First-principles data

CuNiSbS3 [P212121], (102) surface, no spin by DFT-r2SCAN (remark: may be polar) -> surface energy γ 0.45 J/m²
half-Heusler NbRuSb [F-43m] by DFT-HSE06 -> theoretical direct band gap 2.32 eV, crystal density 9.13 g/cm³, decomposition energy (negative if stable) -222 meV/atom
Ca4LaTe5 [I4/m] by DFT-r2SCAN -> total magnetic moment per atom 0.00 μB per atom
RhRe₃(0001) surface [#194] by DFT-r2SCAN -> vacuum work function 4.90 eV
Ag₃RbTe₂ [#2], spin-restricted by r²SCAN+rVV10 -> volume 28.1 Å³ per atom [experiment: Ag3RbTe2 (C2/m): volume 28.47 Å³/atom (diffraction)]
Ga4GeSb2Te [I-42m] by derived from AMSET without the carriers' screening of phonons (r²SCAN's bands fitted to HSE06's, with spin-orbit coupling), and from the phonons' Boltzmann equation (r²SCAN+rVV10) -> maximum p-type thermoelectric figure of merit at 300 K (calculated κ_L) 0.0435
Hf₆C(21̄1̄1) surface [#162] by DFT-r2SCAN -> vacuum work function 3.90 eV
IrZnF₆ [#148] by time-dependent r²SCAN -> position of the main maximum of −Im(1/ε) in TD-DFT 26.8 eV
orthorhombic dicalcium silicide, start: HSE06 by G₀W₀@HSE06 -> lowest direct QP gap from one-shot GW starting from HSE06 0.79 eV, excess of the smallest direct quasiparticle bandgap over the fundamental one in one-shot GW from HSE06 0.00 eV [experiment: band gap 0.9 eV (298 K)]
SbAsSe₃ [#14] by r²SCAN+rVV10 -> shear elastic modulus 13 GPa, modulus of elasticity in tension 33 GPa
YB [R-3m] by DFT-r2SCAN -> superconducting gap variation across the Fermi surface (r2SCAN, SOC-corrected where applicable) 86 %, clean-limit λ_L (r2SCAN, SOC-corrected where applicable) 61 nm, r2SCAN superconducting coherence length in the clean limit, including any spin-orbit correction 69 nm, λ⟨ω²⟩ (r2SCAN, with any SOC correction) 554 meV², electron-phonon-coupling-weighted log-average phonon energy 19.9 meV
DyICl₂ [#12] by DFT-HSE06 (remark: 4f levels left out) -> theoretical bandgap energy 4.40 eV
Zr₃HfN₄ [#221] by phonons alone in PBEsol, at 300 K -> 300 K mean free path of conduction electrons 6.3 nm
SnHgAg₂Te₂S₂ [#5] by DFT-HSE06 -> theoretical direct band gap 0.75 eV
Cu₄SO₄Te [#198] by DFT-r2SCAN -> shear elastic modulus 20 GPa, modulus of elasticity in tension 54 GPa
Mg₃Cs₂Te₄ [#72] by r²SCANh -> theoretical direct band gap 3.61 eV, theoretical band gap with SOC 3.46 eV, crystal density 4.08 g/cm³, decomposition energy (negative if stable) -46 meV/atom
chalcopyrite SnMgSb₂ by DFT-HSE06 -> minimum vertical separation between the two lowest conduction bands near the CBM (HSE06, up to 5 eV) 0.11 eV
Pd₅Sc₄La [#123] by DFT-PBEsol -> line resistivity at 8 nm linewidth and 300 K (square cross-section) 19.0 μΩ-cm
Ni₁₃Co₃ [#229] by r²SCAN+rVV10 -> volume 10.4 Å³ per atom
V4AlSn [Cmmm] by DFT-r2SCAN -> shear elastic modulus 81 GPa, modulus of elasticity in tension 196 GPa
Bi2OS2 [P4/nmm] by full matrix elements in PBEsol, on HSE06's bands -> μ_n computed using full matrix elements 240 cm² V⁻¹ s⁻¹
PtLa₂Si₂ [#12] by Eliashberg theory (on r²SCAN's linear response, with PBEsol's spin-orbit correction) -> linear specific heat coefficient γ_el (r2SCAN, incl. any SOC correction) 6.33 mJ/(mol K²), anisotropic Migdal–Eliashberg critical temperature T_c (r²SCAN, SOC-corrected where applicable) 0.2 K, electron-phonon coupling constant 0.39, isotropic Migdal–Eliashberg critical temperature 0.2 K, clean-limit λ_L (r2SCAN, SOC-corrected where applicable) 141 nm, r2SCAN superconducting coherence length in the clean limit, including any spin-orbit correction 1301 nm
Pt₈Y₂B(160) surface [#38] by DFT-r2SCAN -> vacuum work function 4.44 eV
ZnHg₂S₃ [#36] by DFT-r2SCAN -> maximum directional lattice thermal conductivity at 300 K from the Boltzmann transport equation with r2SCAN 0.99 W/m·K
CZTSe [#31], temperature: 300 by Boltzmann equation in PET-MAD, on a structure that the potential relaxed and DFT didn't -> off-diagonal share of the lattice thermal conductivity at 300 K in an MLIP-based BTE calculation 3.00 %, four-phonon scattering fraction for heat-carrying phonons at 300 K (BTE, MLIP) 13.0 %, cutoff MFP giving half of the total lattice thermal conductivity at 300 K by the BTE with a machine-learned force field 117.1 nm, lattice thermal conductivity κ_a at 300 K (Boltzmann transport, ML potential) 4.71 W/m·K, lattice thermal conductivity along the b axis at 300 K from the Boltzmann transport equation with a machine-learning potential 4.34 W/m·K, c-axis κ_lat at 300 K from Boltzmann transport with a machine-learned force field 4.84 W/m·K [experiment: Cu2ZnSnSe4 (I-4): thermal conductivity 3.2 W/(m K)]
TcCr₈ [#148] by DFT-r2SCAN -> total magnetic moment per atom 0.00 μB per atom
orthorhombic perovskite lanthanum indate by DFT-r2SCAN -> lattice thermal conductivity κ_a at 300 K from r2SCAN BTE calculations 3.93 W/m·K, κ_L along b at 300 K (r2SCAN, phonon BTE) 3.87 W/m·K, c-axis κ_lat at 300 K from first-principles Boltzmann transport (r²SCAN) 3.91 W/m·K, phonon MFP at 50% of cumulative κ_L at 300 K from the Boltzmann transport equation with r2SCAN 37.4 nm, average LTC at 300 K excluding isotope scattering, from r2SCAN Boltzmann transport calculations 3.92 W/m·K, τ_4ph⁻¹/τ_tot⁻¹ for heat-carrying modes (r2SCAN-BTE, T = 300 K) 12.6 %
Ca3YZn4 [P4/mmm], (104) surface by DFT-r2SCAN -> vacuum work function 3.22 eV
VZrO₄ [#88] by DFT-r2SCAN -> formation enthalpy -3.15 eV atom⁻¹
Sr₃Ge₂N₂(301̄) surface [#11] by DFT-r2SCAN -> surface energy γ 0.77 J/m²
PbZr2O2 [I4/mmm], (105) surface by DFT-r2SCAN -> surface energy γ 1.02 J/m²
MgBeSn2P4 [I-4] by r²SCAN+rVV10 -> formation enthalpy -0.32 eV atom⁻¹